Nb2IrSi2 in No. 127 was studied in PET-OMat-S (machine-learned potential), where its shear modulus (Hill average) equals 107.9 GPa, its Young's modulus (Hill average) equals 273.9 GPa, its elastic constant C11 equals 369.6 GPa, its elastic constant C12 equals 155.0 GPa, its elastic constant C13 equals 129.3 GPa and its elastic constant C33 equals 253.8 GPa.

Within LDA, Mg6Rh2Pd in P-3m1 is found to have a computed band gap of 0.00 eV.

Within optB86b-vdW, wurtzite manganese monotelluride (11-20) (4.4 Å film) (remark: not the ground state) is found to have an ionization potential of 4.84 eV. Experiment gives MnTe (P63mc) an ionisation energy of 5 eV (film, UPS work function plus XPS valence-band maximum).

Within MACE-MPA-0 (machine-learned potential), Cu7GaSi2 in I4/mmm is found to have a shear modulus (Hill average) of 35.61 GPa, a Young's modulus (Hill average) of 96.58 GPa, an elastic constant C11 of 184.2 GPa, an elastic constant C12 of 45.77 GPa, an elastic constant C13 of 102.9 GPa and an elastic constant C33 of 138.1 GPa.

BeZnSn2As4 in I-4 was studied in vdW-DF3-opt2, where its mean electron mass equals 0.03 electron masses.

A substitutional Ca impurity at the Nb site (Ca_Nb) in L12 NbRh3 (25% Ca) was studied in r²SCAN, where its lattice constant a equals 3.896 Å, its mean distance from the doped site to its 12 nearest neighbours equals 2.824 Å and its change in volume per atom equals 2.341 %.

Within GGA-PBEsol, AlSiS3 in No. 162 is found to have an energy of formation of -0.82 eV per atom.

Ca2AuGa (110) in No. 123 (5.0 Å film) was studied in HISS+SOC (remark: doubtful: it includes the strain energy of another functional's geometry), where its surface energy equals 0.60 J/m².

V4HfTiO10 in No. 38 was studied in r²SCAN+D3(BJ)-ATM, where its largest spin moment on one atom equals 1.620 μB.

The (11-20) surface of Cr2RhN in R3m (5.4 Å film) was studied in r²SCAN (remark: doubtful), where its density of states within about 0.2 eV of the Fermi level equals 0.820 states/eV per atom.

Mg4La2PtAg (110) in No. 38 (9.7 Å film) was studied in r²SCAN, where its density of states within about 0.2 eV of the Fermi level equals 0.714 states/eV per atom.

Within PET-MAD-S 1.6 (machine-learned potential), Ti substituting for Zr in HfZrIr6 in P4/mmm (1 in 4) is found to have a substitution energy of 0.16 eV.

Within r²SCAN, a substitutional N impurity at the O site (N_O) (site 3 of 3) in Y3PO3 in No. 2 (1 in 12) is found to have a lattice constant a of 3.653 Å, a lattice constant b of 6.717 Å, a lattice constant c of 10.42 Å, a mean distance from the doped site to its 4 nearest neighbours of 2.247 Å and a change in volume per atom of 0.611 %.

Within HSE06, YTaN2O in Pmc21 is found to have a bulk modulus of 184 GPa.

Within HSE06, Pd substituting for Cu in delafossite CuGaO2 in R-3m (25% Pd) (remark: doubtful) is found to have a computed widest gap near the Fermi level of 0.812 eV. Experimentally, undoped CuGaO2 (R-3m) has a band gap of 2.55 eV (powder, optical absorption).

Within r²SCAN, Fe4Sb4SeS3 in No. 1 (remark: doubtful) is found to have a mean electron mass of 3.87 electron masses.